CaSrRb2As2 (P-4m2, #115), substitutional antimony on the arsenic site, 1 in 8
functional: HSE06
theoretical widest gap near the Fermi level: 1.733 eV
theoretical gap between filled and empty levels: 1.733 eV

monoclinic ZrO2 (P21/c), Cd substituting for Zr, 1 in 8
functional: LDA
theoretical widest gap near the Fermi level: 3.378 eV
theoretical gap between filled and empty levels: 0.000 eV
experiment: undoped ZrO2 (P21/c): band gap 5.5 eV

Na2Li2CaBi2 (R-3m), La substituting for Ca, 14.3% La
functional: TM
theoretical widest gap near the Fermi level: 0.480 eV
theoretical gap between filled and empty levels: 0.000 eV

CsCuSe4 (P212121), neutral Se vacancy (next to 1 Cu and 1 Se), 48-atom cell
functional: PBEsol
theoretical widest gap near the Fermi level: 0.629 eV
theoretical gap between filled and empty levels: 0.629 eV

Zn3Cd2Mg3Se8 (Pm, #6), substitutional antimony on the selenium site (site 7 of 8), 1 in 16
functional: HSE06
remark: doubtful
theoretical widest gap near the Fermi level: 0.615 eV
net spin moment of the cell: 1 μB
largest spin moment on one atom: 0.457 μB

Al5In2AsSb6 (Imm2, #44), neutral indium on the aluminum site (site 2 of 5), 28-atom cell
functional: r2SCAN+D3(BJ)
theoretical widest gap near the Fermi level: 1.036 eV
theoretical gap between filled and empty levels: 1.036 eV

chalcopyrite magnesium germanium arsenide, substitutional copper on the germanium site, 1 in 10
functional: LDA
theoretical widest gap near the Fermi level: 0.484 eV
theoretical gap between filled and empty levels: 0.000 eV

Ba2Li2PSb (P-6m2, #187)
functional: HSE06
theoretical widest gap near the Fermi level: 1.339 eV
theoretical gap between filled and empty levels: 1.339 eV

KTlTe2 (I4/mcm), As substituting for Te, 1 in 16
functional: HSE06
theoretical widest gap near the Fermi level: 0.862 eV
theoretical gap between filled and empty levels: 0.862 eV
net spin moment of the cell: 1 μB
largest spin moment on one atom: 0.393 μB

Bi2Si3O9 (P6_3/m, #176), substitutional zinc on the bismuth site, 1 in 4
functional: EV93
theoretical widest gap near the Fermi level: 4.531 eV
theoretical gap between filled and empty levels: 0.000 eV

SnK2Se3 (P-1, #2)
functional: HSE06+SOC
theoretical widest gap near the Fermi level: 2.659 eV
theoretical gap between filled and empty levels: 2.659 eV

CrPO4F (C2/c, #15), substitutional chlorine on the oxygen site (site 1 of 2), 1 in 16
functional: CAM-B3LYP
remark: doubtful
theoretical widest gap near the Fermi level: 3.419 eV

Zn3Cd2Be2S7 (Cm, #8), neutral zinc on the beryllium site (site 1 of 2), 42-atom cell
functional: RS-DDH
theoretical widest gap near the Fermi level: 3.503 eV
theoretical gap between filled and empty levels: 3.503 eV

Nb2LuLaO8 (P2, #3)
functional: HSE06
theoretical widest gap near the Fermi level: 4.941 eV
theoretical gap between filled and empty levels: 4.941 eV

InNaFr2Br6 (Fm-3m, #225), neutral vacancy on the francium sublattice, 30-atom cell
functional: PBEsol
theoretical widest gap near the Fermi level: 1.867 eV
theoretical gap between filled and empty levels: 0.000 eV

Al2BaS2Se2 (Cccm, #66)
functional: r2SCAN+D4
theoretical widest gap near the Fermi level: 3.763 eV
theoretical gap between filled and empty levels: 3.763 eV

Ba2LuBiO6 (C2/m), neutral Ba vacancy, 30-atom cell
functional: r2SCAN
theoretical widest gap near the Fermi level: 2.153 eV
theoretical gap between filled and empty levels: 0.000 eV

nickel orthosilicate (Fd-3m, #227), substitutional beryllium on the nickel site, 25% Be
functional: SCAN0
theoretical widest gap near the Fermi level: 6.410 eV
theoretical gap between filled and empty levels: 6.410 eV
net spin moment of the cell: 6 μB
largest spin moment on one atom: 1.761 μB

sodium hydrogen difluoride (Pnnm, #58), substitutional cadmium on the sodium site, 1 in 8
functional: HSE06
theoretical widest gap near the Fermi level: 5.726 eV
theoretical gap between filled and empty levels: 1.217 eV
net spin moment of the cell: 1 μB
largest spin moment on one atom: 0.411 μB

TiZrBa2O6 (Fm-3m, #225), neutral titanium interstitial, 30-atom cell
functional: r2SCANh
remark: doubtful: the moment doesn't fit the electron count, so bands are partly filled on this k-mesh
theoretical widest gap near the Fermi level: 2.892 eV
theoretical gap between filled and empty levels: 0.000 eV
net spin moment of the cell: 1.25 μB
largest spin moment on one atom: 0.638 μB
experiment: undoped TiZrBa2O6 (alloy, Pm-3m): band gap 3.3 eV (diffuse reflectance)

laitakarite (Bi4Se3) (R-3m)
functional: B3PW91
remark: doubtful
theoretical widest gap near the Fermi level: 0.481 eV
theoretical gap between filled and empty levels: 0.481 eV

Ni2ScAsO6 (R3, #146), neutral vacancy on the nickel sublattice (site 2 of 2), 40-atom cell
functional: HSE06
theoretical widest gap near the Fermi level: 1.124 eV
theoretical gap between filled and empty levels: 0.803 eV
net spin moment of the cell: 0.000 μB
largest spin moment on one atom: 1.712 μB

Na2HOBr (P2_1/m, #11), neutral lithium interstitial, 30-atom cell
functional: HSE06
theoretical widest gap near the Fermi level: 4.563 eV
theoretical gap between filled and empty levels: 0.000 eV

HfO2 (Pca21), Y substituting for Hf, 12.5% Y
functional: r2SCAN
theoretical widest gap near the Fermi level: 4.804 eV
theoretical gap between filled and empty levels: 0.000 eV
experiment: undoped HfO2 (phase not stated): band gap 5.6 eV

InGa6AlN8 (F-43m), neutral In interstitial, 32-atom cell
functional: LDA
theoretical widest gap near the Fermi level: 1.097 eV
theoretical gap between filled and empty levels: 0.000 eV

BaCeN2 (P63/mmc), neutral N vacancy, 32-atom cell
functional: DD-r2SCANH
remark: doubtful: the moment doesn't fit the electron count, so bands are partly filled on this k-mesh
theoretical widest gap near the Fermi level: 0.424 eV
theoretical gap between filled and empty levels: 0.000 eV
net spin moment of the cell: 0.500 μB
largest spin moment on one atom: 0.064 μB

In5AgS4Se4 (P-42m, #111), neutral copper interstitial, 28-atom cell
functional: HSE06
theoretical widest gap near the Fermi level: 0.922 eV
theoretical gap between filled and empty levels: 0.000 eV

Mg2Cd3S3Te2 (Cm), Bi substituting for S (site 2 of 3), 1 in 9
functional: TM
theoretical widest gap near the Fermi level: 0.586 eV
theoretical gap between filled and empty levels: 0.000 eV

SiO2 (P1), neutral B interstitial, 24-atom cell
functional: r2SCAN
theoretical widest gap near the Fermi level: 3.328 eV
theoretical gap between filled and empty levels: 1.953 eV
experiment: undoped SiO2 (hexagonal, P3121): band gap 8.9 eV (direct)

CrGaSe3 (Cc), Pb substituting for Cr, 1 in 6
functional: HSE06
theoretical widest gap near the Fermi level: 0.436 eV
theoretical gap between filled and empty levels: 0.376 eV
net spin moment of the cell: 14 μB
largest spin moment on one atom: 3.170 μB

RbPb2Br5 (Fmmm), Bi substituting for Pb, 1 in 8
functional: r2SCAN
theoretical widest gap near the Fermi level: 2.593 eV
theoretical gap between filled and empty levels: 0.000 eV
experiment: undoped RbPb2Br5 (I4/mcm): optical gap 3.47 eV (polarized optical absorption edge)

orthorhombic CaZrO3 (Pnma)
functional: LDA
theoretical widest gap near the Fermi level: 3.932 eV
theoretical gap between filled and empty levels: 3.932 eV